| formula | space group | case | functional | remark | theoretical smallest direct gap [eV] | measured |
|---|---|---|---|---|---|---|
| ZrTiS4 | P21/m | (010) surface, 3.7 Å film | HSE06 | - | 2.441 | - |
| MoSeTe | C2/m | - | GLLB-SC | - | 1.270 | - |
| beta-ZrI2 | - | - | HSE06@PBE | - | 0.705 | band gap 0.1 eV (β (WTe2 type), approximate, electrical) |
| trigonal ordered InAs0.5P0.5 | #156 | (11-20)-oriented surface, 4.2 Å film | r2SCAN+rVV10 | - | 2.163 | - |
| cubic AlN | #216 | (110)-oriented surface, 18.6 Å film | PBEsol | - | 2.797 | AlN (F-43m): smallest direct gap 5.93 eV (film, spectroscopic ellipsometry) |
| hexagonal ZnTe | #186 | (10-10)-oriented surface, 11.1 Å film | HSE06@PBE | - | 2.559 | ZnTe (P63mc): band gap 2.3 eV (nanostructure, micro-photoluminescence of single nanowires at room temperature) |
| MgO | - | (110)-oriented surface, 6.0 Å film | PBEsol | - | 2.018 | bulk MgO (Fm-3m): band gap 7.8 eV |
| rock salt BaSe | #225 | (001)-oriented surface, 13.1 Å film | TPSS | - | 1.910 | bulk BaSe (NaCl structure, Fm-3m): smallest direct gap 3.66 eV (2 K, at X) |
| hexagonal LiBaBi | #189 | (10-10)-oriented surface, 14.5 Å film | HSE06@PBE | - | 0.972 | - |
| monoclinic ordered Sn0.25Si0.75 | #12 | (100)-oriented surface, 13.2 Å film, hydrogen-capped | HSE06@PBE | - | 1.472 | - |
| monoclinic Zr2SnPtS8 | #12 | two-dimensional crystal, 1 layer | PBE0@PBE | - | 2.491 | - |
| monoclinic ordered Ge0.25Si0.75 | #5 | (100)-oriented surface, 6.7 Å film, hydrogen-capped | PBE | - | 1.078 | - |
| monoclinic NaLiNb2Br12 | #7 | two-dimensional crystal, 2 layers | HSE06@PBE | - | 2.775 | - |
| rock salt MgS | #225 | - | LDA | - | 3.490 | - |
| rhombohedral BN | - | two-dimensional crystal, 3 layers | PBE0@PBE | - | 6.518 | BN (hexagonal (h-BN), P63/mmc): smallest direct gap 6.4 eV (film, 300 K, photocurrent spectroscopy) |
| orthorhombic Ga2AlAs3 | #44 | (010)-oriented surface, 12.1 Å film | HSE06@PBE | - | 2.051 | - |
| rhombohedral InSbSeTe2 | #160 | two-dimensional crystal, 1 layer | r2SCAN+D3(BJ) | - | 0.962 | - |
| rock-salt PbTe | Fm-3m | (110) surface, 11.4 Å film | HSE06@PBE | - | 0.660 | bulk PbTe (rocksalt, Fm-3m): smallest direct gap 0.32 eV (300 K, direct) |
| rock salt YN | #225 | (001)-oriented surface, 7.4 Å film | HSE06@PBE | - | 1.487 | bulk YN (Fm-3m): smallest direct gap 1.45 eV (powder, optical absorption edge) |
| orthorhombic Ti2N2ClBr | #25 | two-dimensional crystal, 3 layers | r2SCAN+rVV10 | - | 0.176 | - |
| orthorhombic perovskite SrZrO3 | #62 | (100)-oriented surface, 8.7 Å film | PBEsol | - | 3.568 | - |
| monoclinic Sc2InN3 | #12 | (100)-oriented surface, 9.5 Å film | LDA | doubtful: the gap is so narrow that the bands may be crossed or inverted | 0.133 | - |
| HfSn3S4Se4 | Pm | - | HSE06@PBE | - | 1.464 | - |
| gamma-P3N5 | - | (100)-oriented surface, 3.9 Å film | HSE06 | - | 0.699 | - |